First-principles data

| Formula | Space group | System | Functional | Remark | Result | observed |
|---|---|---|---|---|---|---|
| ordered InP0.5As0.5 | Ima2, #46 | - | hybrid DFT (HSE06) | - | calculated band-gap energy 0.86 eV | - |
| B2 RuSi | - | pressure: 12 GPa | DFT (PBEsol) | - | mean atomic volume 11.9 A^3/atom | - |
| CaF2 | Pmc21 | - | DFT (r2SCAN) | - | calculated E_g (direct) 7.394 eV | CaF2 (Fm-3m): smallest direct gap = 12.1 eV (far-UV reflectance) |
| Al2O3 | R3m, #160 | - | AM05 | - | calculated E_g (direct) 4.064 eV | Al2O3 (α (sapphire), R-3c): band gap = 8.8 eV |
| ordered PdSe1.5S0.5 | P21, #4 | +1% strain applied along the [010] axis | rSCAN | doubtful | DOS within ~0.4 eV of E_F 0.216 states/eV per atom | - |
| h-BN | P63/mmc | +0.5% biaxial strain in the (0001) plane | rev-vdW-DF2 | - | mean atomic volume 9.0 A^3/atom | unstrained BN (P63/mmc): volume = 9.04 Å³/atom (diffraction) |
| wurtzite InAs | P63mc, #186 | +1% (0001) biaxial strain | DFT (PBEsol) | - | cell length a 4.331 Å; cell parameter along the c axis 7.008 Å; mass density 5.535 g cm⁻³; average distance from each atom to its closest neighbor 2.641 Å; minimum first-shell coordination distance d_min of In 2.641 Å; distance from In to its farthest first-shell neighbor 2.645 Å | unstrained InAs (phase not stated): density = 5.67 g/cm³ (single crystal, 4 K); unstrained InAs (wurtzite, P63mc): a = 4.274 Å |
| ZrN | P63/mmc, #194 | -1% (11-20) biaxial strain | DFT-LDA | - | lowest ω_opt(Γ) (< 0 if imaginary) 190.6 cm⁻¹ | - |
| Li2SO4 | Fddd | - | MACE-MPA-0+D3(BJ) (machine-learned potential) | - | mean atomic volume 10.0 A^3/atom | Li2SO4 (P21/c): volume = 11.70 Å³/atom (diffraction) |
| Fe2CoO4 | Fd-3m, #227 | +1.5% (001) biaxial strain | LAK | doubtful | energy relative to the unstrained structure -178.7 meV/atom; average in-plane stress (tensile positive) 2.973 GPa | - |
| GeSi2N4 | P21/m, #11 | +0.8% strain applied along the [010] axis | HSE06@PBE | - | calculated E_g (direct) 5.351 eV | - |
| Ga4AlP5 | I-4 | - | MACE-MPA-0 (machine-learned potential) | - | lowest ω_opt(Γ) (< 0 if imaginary) 104.3 cm⁻¹ | - |